Calculated properties

Formula; Symmetry; Case; Theory; Remark; Result; lab value
CGe7; Pmm2, no. 25; -; EV93; -; N(E) within ~0.2 eV of E_F 0.046 states/eV per atom; -
HfSSe; P3m1, no. 156; -3% biaxial strain in the (0001) plane; HSE12s; -; computed band gap E_g 0.87 eV; -
S2Zr; Cmc21, no. 36; -; r2SCAN+D3(BJ); -; "unit-cell parameter a 3.676 angstrom; lattice parameter b 6.361 angstrom; lattice constant c 11.81 angstrom; ρ_calc 3.736 g/cm^3; average nearest-neighbour interatomic distance 2.562 angstrom; average distance from S to its 3 nearest neighbors 2.563 angstrom"; S2Zr (hexagonal, P-3m1): density 3.87 g/cm³
ordered Sc0.2Al0.8N; I4/m, no. 87; -; PBEsol; without LO-TO splitting; highest Γ-point phonon frequency 723 cm-1; -
MnNiCu2; I4/mmm; -; r2SCAN; -; net magnetization 1.10 μB per atom; -
FeGaRhZr; F-43m, no. 216; -0.75% biaxial strain in the (001) plane; PBEsol; without LO-TO splitting; highest Γ-point phonon frequency 232 cm-1; -
stannite CdCu2SiTe4; I-42m, no. 121; -; sX-LDA; -; cell volume per atom 27.7 Å³ per atom; -
HfGe2SiO8; I-4m2; -; PBEsol; -; formation energy from the elements -2.24 eV per atom; -
hcp Ni; P63/mmc, no. 194; +4.5% shear strain between [1-100] and [11-20]; HSE06; doubtful: the cell isn't fully relaxed; computed band gap E_g 0.00 eV; unstrained Ni (phase not stated): band gap 0 eV (a metal, no gap)
LuScSi; I4/mmm, no. 139; -; MACE-MPA-0 (machine-learned potential); -; "G_VRH 48.62 GPa; Young's modulus E in the Hill approximation 119.8 GPa; elastic constant C11 121.0 GPa; elastic constant C12 59.18 GPa; elastic constant C13 35.97 GPa; elastic constant C33 166.6 GPa"; -
1T-NbTe2; P-3m1; at 1 GPa; BEEF-vdW; -; "N(E) within ~0.2 eV of E_F 0.701 states/eV per atom; ⟨v_F⟩ 4.196 10⁵ m/s"; -
CoFeMnNi; I-4m2, no. 119; -; PBEsol; doubtful; "N(E) within ~0.4 eV of E_F 1.216 states/eV per atom; near-E_F spin polarization -38.98 %; highest zone-center phonon frequency of the computed cell 282.3 cm-1; largest atomic spin magnetic moment 2.293 μ_B; mixing energy relative to Mn2CoNi and Fe2CoNi in the I-4m2 structure 7.341 meV/atom"; -
AgNbRu3Ti; Amm2, no. 38; -; HSE06; -; cell volume per atom 14.9 Å³ per atom; -
C2SiZr; P3m1, no. 156; -2.4% biaxial strain in the (0001) plane; QSGW; -; computed band gap E_g 0.75 eV; -
CdLi2Se2SnTe2; C2, no. 5; -; SevenNet-0 (machine-learned potential); without LO-TO splitting; highest Γ-point phonon frequency 311 cm-1; -
rhombohedral FGdO; -; -; PBEsol; without LO-TO splitting; highest Γ-point phonon frequency 473 cm-1; -
Cl4CsOV; C2, no. 5; -; r2SCAN; -; formation energy from the elements -1.87 eV per atom; -
Mg2LaAg; F-43m; -; optPBE-vdW; without LO-TO splitting; highest Γ-point phonon frequency 209 cm-1; -
ordered FeAl0.5Ga1.5O4; R-3m, no. 166; -; PBEsol+DMFT; not the ground state; "largest screened d-shell local moment in the paramagnetic phase 3.846 μ_B; maximum equal-time d-shell moment 3.866 μ_B"; -
AgCdLaSb2; P3m1, no. 156; +3% shear strain between [11-20] and [1-100]; SevenNet-0 (machine-learned potential); -; "E_strained − E_unstrained 1.255 meV/atom; shear stress 0.462 GPa"; -
Ta3Sn; Pm-3n; -3.6% biaxial strain in the (001) plane; r2SCAN+SOC; -; "N(E) within ~0.2 eV of E_F 0.876 states/eV per atom; E_strained − E_unstrained 56.19 meV/atom; half-trace of the in-plane stress tensor (compression negative) -15.14 GPa"; -
Zn5Se2S2Te; Imm2; -; PET-OMAD-S+D3(BJ) (machine-learned potential); -; bulk modulus 69 GPa; -
AgGeInSe4; I-4, no. 82; +1.5% uniaxial strain along [001]; MACE-MPA-0 (machine-learned potential); -; lowest zone-center optical phonon frequency (negative if imaginary) 45.83 cm-1; -
alpha-rhombohedral B; -; at 2.5 GPa; LDA; -; cell volume per atom 6.9 Å³ per atom; B (R-3m) at ambient pressure: volume 7.32 Å³/atom (diffraction)